Calculated properties

MgInSe$_{2}$I (P2/m, #10); PBE+D3(BJ); theoretical smallest valence-to-conduction band gap at the same k-point 0.770 eV
ScTeCl, 2D sheet; PW91; CBM depth below vacuum 4.95 eV
ScInAl$_{2}$O$_{6}$ (R3, #146); DFT (PBEsol); static dielectric constant κ 14.4
Pb$_{3}$Zr$_{2}$TiO$_{9}$ (Pm, #6); DFT (PBEsol); ΔE$_{f}$ -2.50 eV per atom
Fe$_{2}$InO$_{4}$ (R$\bar{3}$m, #166), +3% (0001) biaxial strain; PET-OMat-S (machine-learned potential); E$_{strain}$ 16.96 meV per atom; ⟨σ$_{∥}$⟩ (tension positive) 7.024 GPa
CdSiS$_{2}$ (P$\bar{6}$m2, #187); DFT-LDA (remark: without LO-TO splitting); ω$_{max}$(Γ) 426 cm⁻¹
Zn2SeTe (R3m); DFT (PBEsol); volume 25.2 Å³ per atom
InBN$_{2}$ (Amm2, #38); DFT-LDA; conduction-band effective mass 0.28 m₀
titanium trialuminide (I4/mmm, #139), cell parameters taken from ZrAl$_{3}$; LDA (VWN); average DOS within approximately ±0.2 eV of the Fermi level 0.382 states/eV per atom
fluorite-type gold dialuminide, uniaxially strained by +1.5% along [001]; PET-OMat-S (machine-learned potential) (remark: without LO-TO splitting); ω$_{max}$(Γ) 238 cm⁻¹
IrCoNiAl (F$\bar{4}$3m, #216); DFT (PBE); wavenumber of the lowest-lying optical phonon at the Brillouin zone centre (negative if imaginary) 161.2 cm⁻¹
Ga4Al2As5Sb (Pm); DFT (PBEsol); polycrystalline shear modulus in the Voigt-Reuss-Hill approximation 38.49 GPa; E$_{Hill}$ 96.41 GPa
BaTaPO$_{2}$ (P4/mmm, #123); SevenNet-l3i5 (machine-learned potential) (remark: without LO-TO splitting); ω$_{max}$(Γ) 374 cm⁻¹
Sr2TiRuO6 (I4/m), +1.6% biaxial strain in the (001) plane; DFT-LDA; total magnetic moment per atom 0.17 μB/atom
CuAu-ordered Ga2SbAs (P-4m2), +0.75% biaxial strain in the (100) plane; DFT (PBE) (remark: doubtful: it includes the strain energy of another functional's geometry); E$_{strain}$ -3.190 meV per atom
AsAl2BN4 (Cm), at 2 GPa; PET-OMAD-S (machine-learned potential); volume 9.3 Å³ per atom
AgPSe$_{2}$ (C2/m, #12); r2SCAN meta-GGA; volume 23.6 Å³ per atom
K$_{2}$Na$_{2}$H$_{4}$SeS$_{3}$ (Cm, #8), [100], [010] shear strain component = +4.5%; r2SCAN meta-GGA; E$_{strain}$ 1.912 meV per atom; shear stress τ 0.651 GPa
copper monoxide (Cmce, #64), -2.4% (001) biaxial strain; rev-vdW-DF2; volume 10.1 Å³ per atom; vs expt.: unstrained CuO (C2/c): volume = 10.13 Å³/atom (diffraction)
Ba$_{2}$OsCdC$_{6}$ (Fm$\bar{3}$m, #225); MACE-MPA-0 (machine-learned potential) (remark: without LO-TO splitting); ω$_{max}$(Γ) 699 cm⁻¹
Hg3S2Te (P3m1); r2SCAN meta-GGA; polycrystalline shear modulus in the Voigt-Reuss-Hill approximation 12.91 GPa; E$_{Hill}$ 35.65 GPa; C$_{11}$ 71.95 GPa; C$_{12}$ 39.30 GPa; C$_{13}$ 35.74 GPa; C$_{33}$ 81.47 GPa
HfSi2O6 (C222); HSE06@PBE; theoretical VBM–CBM gap 6.64 eV
B1 zirconium(IV) carbide; PET-OMat-S (machine-learned potential) (remark: without LO-TO splitting); ω$_{max}$(Γ) 360 cm⁻¹; vs expt.: zone-centre TO phonon = 13 THz (zone-centre optical mode, TO and LO not distinguished)
zirconium(III) nitride (P6$_{3}$/mmc, #194); revPBE (remark: doubtful); average v$_{F}$ 4.573 10⁵ m/s